{"compound": "Sr5Si3", "space_group": "I4/mcm", "method": "GGA-PBEsol", "lattice parameter a [angstrom]": 7.970, "lattice constant c [angstrom]": 15.65, "lab value": "a = 8.089, c = 15.733 Å (298 K, diffraction)"}
{"compound": "Sc2InN3", "space_group": "P-3m1", "system": "Al substituting for In, 1 in 6", "method": "GGA-PBE", "lattice parameter a [angstrom]": 3.221, "lattice constant c [angstrom]": 15.67, "avg. dopant–NN distance (6 neighbors) [angstrom]": 2.160, "per-atom volume change ΔV/V_0 [%]": -1.945}
{"compound": "BaSnF4", "space_group": "P4/nmm", "method": "PBE+D3(BJ)", "lattice parameter a [angstrom]": 4.405, "lab value": "a = 4.354 Å (tetragonal ordered fluorite-type, powder, diffraction)"}
{"compound": "ordered CdS0.25Se0.5Te0.25", "space_group": "Pm", "system": "+2.25% in-plane biaxial strain, (010)-oriented (hexagonal parent {11-20})", "method": "GGA-PBEsol", "lattice parameter a [angstrom]": 7.214, "b lattice parameter [angstrom]": 4.230, "lattice constant c [angstrom]": 7.662}
{"compound": "chalcopyrite silver thiogallate", "space_group": "I-42d", "method": "r²SCAN", "lattice parameter a [angstrom]": 5.756, "lattice constant c [angstrom]": 10.39, "ρ_calc [g/cc]": 4.663, "average nearest-neighbor distance ⟨d_NN⟩ [angstrom]": 2.354, "shortest interatomic contact [angstrom]": 2.287, "lab value": "a = 5.74, c = 10.26 Å (powder XRD), density = 4.702 g/cm³ (298 K)"}
{"compound": "AlSc2N3", "space_group": "I4/mmm", "method": "GGA-PBE", "lattice parameter a [angstrom]": 3.129, "lattice constant c [angstrom]": 13.07}
{"compound": "CoF2", "space_group": "P42/mnm", "system": "Bi substituting for Co, 1 in 8", "method": "GGA-PBEsol", "lattice parameter a [angstrom]": 4.771, "avg. dopant–NN distance (6 neighbors) [angstrom]": 2.240}
{"compound": "Th8Cd3Cu", "space_group": "P422", "method": "r²SCAN", "lattice parameter a [angstrom]": 7.818, "lattice constant c [angstrom]": 5.629}
{"compound": "tetragonal scheelite BVO", "space_group": "I4_1/a", "method": "r²SCAN", "lattice parameter a [angstrom]": 5.130, "lattice constant c [angstrom]": 11.62, "lab value": "a = 5.147, c = 11.722 Å (tetragonal scheelite type)"}
{"compound": "FePtNi6", "space_group": "Fm-3m", "system": "Au(Pt), 1 out of 4", "method": "GGA-PBEsol", "lattice parameter a [angstrom]": 7.108, "avg. dopant–NN distance (12 neighbors) [angstrom]": 2.535, "per-atom volume change ΔV/V_0 [%]": 0.438}
{"compound": "chalcopyrite silver indium diselenide", "space_group": "I-42d", "method": "GGA-PBEsol", "lattice parameter a [angstrom]": 6.065, "lattice constant c [angstrom]": 11.88, "lab value": "a = 6.102, c = 11.69 Å (chalcopyrite, 298 K)"}
{"compound": "ThRu2Ge2", "space_group": "I4/mmm", "system": "As substituting for Ge, 1 in 10", "method": "r²SCAN", "lattice parameter a [angstrom]": 4.279, "lattice constant c [angstrom]": 9.954, "avg. dopant–NN distance (5 neighbors) [angstrom]": 2.470, "per-atom volume change ΔV/V_0 [%]": -0.060}
{"compound": "trigonal tellurium", "system": "Bi(Te), 1 out of 27", "method": "PBE+D3(BJ)", "lattice parameter a [angstrom]": 4.307, "lattice constant c [angstrom]": 5.933, "avg. dopant–NN distance (2 neighbors) [angstrom]": 3.015, "per-atom volume change ΔV/V_0 [%]": 0.189}
{"compound": "LiMg6MnO8", "space_group": "P4/mmm", "system": "Cl substituting for O (next to 6 Mg), 1 in 16", "method": "GGA-PBEsol", "lattice parameter a [angstrom]": 4.275, "lattice constant c [angstrom]": 8.566, "avg. dopant–NN distance (6 neighbors) [angstrom]": 2.325, "per-atom volume change ΔV/V_0 [%]": 5.901}
{"compound": "TiMoS2Se2", "space_group": "P-6m2", "system": "N(S), 1 out of 8", "method": "PBE+D3(BJ)", "lattice parameter a [angstrom]": 3.281, "lattice constant c [angstrom]": 11.94, "avg. dopant–NN distance (3 neighbors) [angstrom]": 1.961, "per-atom volume change ΔV/V_0 [%]": -1.639}
{"compound": "InGaMgO4", "space_group": "R3m", "method": "GGA-PBEsol", "lattice parameter a [angstrom]": 3.344, "lattice constant c [angstrom]": 25.30, "ρ_calc [g/cc]": 5.549, "average nearest-neighbor distance ⟨d_NN⟩ [angstrom]": 1.987, "shortest interatomic contact [angstrom]": 1.928}
{"compound": "WMo3S3Se5", "space_group": "P3m1", "method": "PBE+D3(BJ)", "lattice parameter a [angstrom]": 3.227, "lattice constant c [angstrom]": 24.99}
{"compound": "dibarium silicide", "space_group": "Fm-3m", "method": "r²SCAN", "lattice parameter a [angstrom]": 8.023, "ρ_calc [g/cc]": 3.894, "average nearest-neighbor distance ⟨d_NN⟩ [angstrom]": 3.474, "shortest interatomic contact [angstrom]": 3.474}
{"compound": "potassium hexachloromolybdate(IV)", "space_group": "Fm-3m", "method": "GGA-PBEsol", "lattice parameter a [angstrom]": 9.726, "ρ_calc [g/cc]": 2.792, "average nearest-neighbor distance ⟨d_NN⟩ [angstrom]": 2.603, "shortest interatomic contact [angstrom]": 2.364, "lab value": "a = 9.85 Å (K2PtCl6 type)"}
{"compound": "GaScAl2O6", "space_group": "Imm2", "system": "P substituting for O (next to 2 Al and 1 Sc), 1 in 24", "method": "r²SCAN", "lattice parameter a [angstrom]": 5.200, "b lattice parameter [angstrom]": 7.663, "lattice constant c [angstrom]": 4.913, "avg. dopant–NN distance (3 neighbors) [angstrom]": 2.304, "per-atom volume change ΔV/V_0 [%]": 4.966}
{"compound": "silicon nitride", "system": "film, in (0001) orientation,, thickness t ≈ 7 Å", "method": "DFT-LDA", "lattice parameter a [angstrom]": 7.577, "average nearest-neighbor distance ⟨d_NN⟩ [angstrom]": 1.672, "thickness between the outermost atoms [angstrom]": 6.367}
{"compound": "Ge3Si2C", "space_group": "Imm2", "method": "DFT-LDA", "lattice parameter a [angstrom]": 3.647, "b lattice parameter [angstrom]": 10.91, "lattice constant c [angstrom]": 5.159, "ρ_calc [g/cc]": 4.628, "average nearest-neighbor distance ⟨d_NN⟩ [angstrom]": 2.069, "shortest interatomic contact [angstrom]": 1.874}
{"compound": "Pb4SnTe5", "space_group": "C2/m", "system": "Bi(Pb) (site 1 of 2), 1 out of 12", "method": "r²SCAN", "lattice parameter a [angstrom]": 7.939, "b lattice parameter [angstrom]": 4.558, "lattice constant c [angstrom]": 19.12, "avg. dopant–NN distance (6 neighbors) [angstrom]": 3.207, "per-atom volume change ΔV/V_0 [%]": -0.275}
{"compound": "TiSiC2", "space_group": "P3m1", "system": "V substituting for Ti (site 2 of 3), 1 in 12", "method": "GGA-PBEsol", "lattice parameter a [angstrom]": 3.165, "lattice constant c [angstrom]": 15.91, "avg. dopant–NN distance (4 neighbors) [angstrom]": 1.925, "per-atom volume change ΔV/V_0 [%]": -0.611}